Calculated properties

Within r2SCAN meta-GGA, CdAs2O6 [P-31m] is found to have a volume per atom of 11.1 Å^3/atom. As measured, it has a volume of 10.91 Å³/atom (293 K, diffraction).
Within HSE06 hybrid DFT, rhombohedral YZnPO [R-3m, No. 166] is found to have a volume per atom of 16.5 Å^3/atom.
tetragonal CuGa2AsTe2 [I-4m2, No. 119] was studied in r2SCAN meta-GGA, where its volume per atom equals 25.7 Å^3/atom.
Within r²SCAN+rVV10, triclinic Cu2ZnGeTeS3 [P1, No. 1] is found to have a volume per atom of 20.2 Å^3/atom.
PdIn2 [Fm-3m] was studied in r2SCAN meta-GGA, where its volume per atom equals 21.8 Å^3/atom.
Within r2SCAN meta-GGA, monoclinic MgGaF5 [C2/c, No. 15] is found to have a volume per atom of 11.8 Å^3/atom.
cubic LiMgPtGe [F-43m, No. 216] was studied in r2SCAN meta-GGA, where its volume per atom equals 14.9 Å^3/atom.
tetragonal CaAg2SnS4 [I-42m, No. 121] was studied in r²SCAN+rVV10, where its volume per atom equals 25.1 Å^3/atom.